First-principles data

Cu6InGa (P-6m2, No. 187) by r²SCAN => E_form -0.04 eV/atom
lonsdaleite (carbon) by r²SCAN => average volume per atom 5.7 Å³/atom; vs experimental value: volume = 5.66 Å³/atom (diffraction)
CaAg2As2 (P-3m1, No. 164) by r²SCAN => bulk resistivity × MFP, c direction 17.16 10⁻¹⁶ Ω m²
Ti2AuH2 (I4/mmm) by r²SCAN (remark: without LO-TO splitting) => ω_max(Γ) 1329 1/cm
δ-Pd2Al3, +2% biaxial strain parallel to (11-20), zero out-of-plane strain by EAM (force field) (remark: without LO-TO splitting) => ω_max(Γ) 282 1/cm
Sn5GeSi3C (Cm, No. 8) by HSE06 => average volume per atom 24.8 Å³/atom
delafossite silver indium oxide, uniaxial strain ∥ [1-100]: +1.2% by LDA => strain-induced change in total energy 0.838 meV per atom, σ (uniaxial, tension positive) 1.570 GPa
zinc(II) selenide (P3m1, No. 156), ε_biax = +1% in the (0001) plane by r²SCAN (remark: without LO-TO splitting) => ω_max(Γ) 243 1/cm; vs experimental value: unstrained ZnSe (zinc blende, F-43m): highest zone-centre phonon = 205 cm⁻¹ (powder, 300 K, Raman scattering)
NaAlBiH (P6_3mc, No. 186) by HSE06 => lowest q = 0 optical phonon frequency ν_opt (minus sign if imaginary) 30.19 1/cm
In3P2As (I-4m2) by SCAN (remark: doubtful: it includes the strain energy of another functional's geometry) => E_form -0.34 eV/atom
SrNiAuCd (R3m, No. 160), lattice parameters set to SrNiAuZn values by HSE06 => lowest q = 0 optical phonon frequency ν_opt (minus sign if imaginary) 78.15 1/cm
sodium hydrogen sulfide (I4/m, No. 87), ε_biax = +1.2% in the (001) plane by PBEsol => strain-induced change in total energy 0.765 meV per atom, average in-plane stress (tensile positive) 0.593 GPa